Computed values

r2SCAN+rVV10 run on Cs2MnTe2 (Ibam, orthorhombic) finished: magnetization M = 0.00 Bohr magnetons per atom
r2SCAN+U run on orthorhombic O3TiY finished: magnetization M = 0.20 Bohr magnetons per atom [experiment: saturation moment per atom = 0.16 μB (orthorhombic GdFeO3-type perovskite, single crystal, magnetometry)]
r2SCAN+U run on Al8CoO16Zn3 (P-4m2, tetragonal) finished: magnetization M = 0.00 Bohr magnetons per atom
DFT (r2SCAN) run on AlFeLa3S7 (P6_3, hexagonal) finished: magnetization M = 0.00 Bohr magnetons per atom